First-principles data

## LiAgGa (space group P63/mmc)
r2SCAN results
energy of formation: -0.2 eV per atom

## RhSb2 (space group P21/c)
r2SCAN+rVV10 results
energy of formation: -0.5 eV per atom

## Ti3C2Bi (space group #194)
r2SCAN results
energy of formation: -0.7 eV per atom

## Zn18Mg17BaSe18S18 (space group #156)
r2SCANh results
energy of formation: -1.3 eV per atom

## ordered HgGe0.5Si0.5As2 (space group #82)
r2SCAN+rVV10 results
energy of formation: 0.0 eV per atom

## Rh2SrGe2 (space group #139)
r2SCAN results
energy of formation: -0.9 eV per atom

## Y6Se3S2 (space group R-3m)
r2SCAN results
energy of formation: -1.9 eV per atom

## calcite-type FeBO3
HSE06 results
energy of formation: -2.1 eV per atom

## Ta5Nb5Mo2 (space group C2/m)
r2SCAN results
energy of formation: -0.1 eV per atom

## monoclinic Cu2GeS3 (space group Cc)
r2SCANh results
energy of formation: -0.4 eV per atom
experimental value: formation enthalpy = -214 kJ/mol, or -0.369 eV per atom (by electromotive force measurements)

## cubic ZnS
r2SCAN results
energy of formation: -1.0 eV per atom
experimental value: formation enthalpy = -206 kJ/mol (zincblende, 298.15 K)

## Al5Tm3O12 (space group #230)
r2SCAN results
energy of formation: -3.6 eV per atom

## Gd3As2Te (space group P-3m1)
r2SCAN+rVV10 results
energy of formation: -1.8 eV per atom

## CaAs2P (space group C2/m)
r2SCAN results
energy of formation: -0.7 eV per atom

## Hf12Mg4ON15 (space group #139), spin-restricted
r2SCAN results
energy of formation: -1.9 eV per atom

## Ga2Sc7Te2 (space group #44)
r2SCAN results
energy of formation: -0.8 eV per atom